With r2SCAN, we obtain for Eu2SiS4 (P21/m) a computed bandgap energy of 0.28 eV.

With r2SCAN, we obtain for RbEr(SO₄)₂ (R32, no. 155) a cell volume per atom of 15.4 Å³/atom.

With r2SCAN+rVV10, we obtain for CsRbFe₂Te₄ (Cm, no. 8) a ΔE_f of -0.64 eV atom⁻¹.

Calculations on Cs2CaS2 (R-3m) with r2SCAN+rVV10 yield a density of 3.56 g/cm^3 and a cohesive energy per atom of 3.53 eV atom⁻¹.

With r2SCAN, we obtain for Ba₂YOsO₆ (Fm3̄m, no. 225) a cell volume per atom of 14.7 Å³/atom.

With HSE06, we obtain for HoTaO₄ (C2/c, no. 15) a cell volume per atom of 12.1 Å³/atom.

With r2SCAN+rVV10, we obtain for BaBiBS₄ (P2₁/m, no. 11) a cell volume per atom of 22.5 Å³/atom. Experiment gives BaBiBS4 (C2/m) a volume of 24.76 Å³/atom (293 K, diffraction).

With r2SCAN, we obtain for BaAl₂ (Imma, no. 74) a shear modulus G of 33 GPa and a Young's modulus E of 77 GPa.